Task: estimate the mBEEF result for FeCo4Pt (P6/mmm).
Answer: density of states within about 0.2 eV of the Fermi level 0.755 states/eV per atom, spin polarisation near the Fermi level -67.13 % and largest spin moment on one atom 2.994 μB

Task: estimate the TASK result for Ba₂HfNbO₆ (Fm3̄m).
Answer: density of states within about 0.2 eV of the Fermi level 0.246 states/eV per atom

Task: estimate the DFT-PBEsol result for YPd2Al (P63/mmc).
Answer: density of states within about 0.2 eV of the Fermi level 0.560 states/eV per atom, shear modulus (Hill average) 41.74 GPa, Young's modulus (Hill average) 111.8 GPa, elastic constant C11 183.3 GPa, elastic constant C12 102.7 GPa and elastic constant C13 80.02 GPa

Task: estimate the DFT (r2SCAN) result for Co₂BiO₆ (P3̄1m).
Answer: density of states within about 0.2 eV of the Fermi level 0.537 states/eV per atom, spin polarisation near the Fermi level -73.25 % and largest spin moment on one atom 0.442 μB

Q: What does DFT-PBEsol give for MnFeZn₂ (I4/mmm) (under an applied pressure of 3 GPa)?
A: The density of states within about 0.2 eV of the Fermi level is 0.606 states/eV per atom, the mean Fermi velocity is 4.166 10⁵ m/s, the spin polarisation near the Fermi level is -35.49 %, the shear modulus (Hill average) is 74.53 GPa, the Young's modulus (Hill average) is 193.0 GPa and the elastic constant C11 is 203.0 GPa.

Task: estimate the BEEF-vdW result for PtAl₄Pb (P4/mmm).
Answer: density of states within about 0.2 eV of the Fermi level 0.340 states/eV per atom

Task: estimate the rev-vdW-DF2 result for Nb₂CS₂ (R3̄m) (uniaxially strained by -1.6% along [112̄0]).
Answer: density of states within about 0.2 eV of the Fermi level 0.302 states/eV per atom, energy relative to the unstrained cell 3.280 meV/atom and uniaxial stress, positive in tension -4.179 GPa

Task: estimate the HISS result for MnCoGe (P63/mmc).
Answer: density of states within about 0.2 eV of the Fermi level 0.214 states/eV per atom, spin polarisation near the Fermi level -5.49 % and largest spin moment on one atom 3.893 μB
As measured, it has an ordered moment of 2.4 μB (hexagonal Ni2In-type, for Mn, NMR).

Q: What does DFT (r2SCAN) give for IrPd₂Ge₄ (P1̄) (uniaxially strained by -2% along [001])?
A: The density of states within about 0.2 eV of the Fermi level is 0.298 states/eV per atom, the energy relative to the unstrained cell is 3.137 meV/atom and the uniaxial stress, positive in tension is -2.899 GPa.

Q: What does DFT (LDA) give for Ta₂CoZn (P4/mmm)?
A: The density of states within about 0.2 eV of the Fermi level is 0.779 states/eV per atom and the mean Fermi velocity is 3.267 10⁵ m/s.

Q: What does hybrid DFT (HSE06) give for ZrIr2Au (P4/mmm) (-1% uniaxial strain along [001])?
A: The density of states within about 0.2 eV of the Fermi level is 0.530 states/eV per atom and the mean Fermi velocity is 5.264 10⁵ m/s.

Q: What does DFT-PBEsol give for Zr2CoGe (P21/m) (-0.5% biaxial strain in the (010) plane)?
A: The density of states within about 0.2 eV of the Fermi level is 0.943 states/eV per atom, the energy relative to the unstrained cell is 0.516 meV/atom and the mean in-plane stress, positive in tension is -0.868 GPa.

Task: estimate the MS2 result for ScFeBC (P4/nmm).
Answer: density of states within about 0.2 eV of the Fermi level 0.351 states/eV per atom, spin polarisation near the Fermi level -32.61 % and largest spin moment on one atom 1.804 μB

Task: estimate the DFT (r2SCAN) result for WRu₂Zn (P4/mmm) (fixed WCo₂Zn cell).
Answer: density of states within about 0.2 eV of the Fermi level 0.841 states/eV per atom and mean Fermi velocity 5.452 10⁵ m/s

Q: What does hybrid DFT (HSE06) give for Zn₇Cu (Fmmm) (ε_biax = -1.5% in the (010) plane) (remark: doubtful: the k-mesh, or the interpolation on it, may be too coarse)?
A: The density of states within about 0.2 eV of the Fermi level is 0.257 states/eV per atom.

Task: estimate the hybrid DFT (HSE06) result for In₂B₂NAs₃ (Amm2) (under an applied pressure of 3 GPa) (remark: doubtful).
Answer: density of states within about 0.2 eV of the Fermi level 0.274 states/eV per atom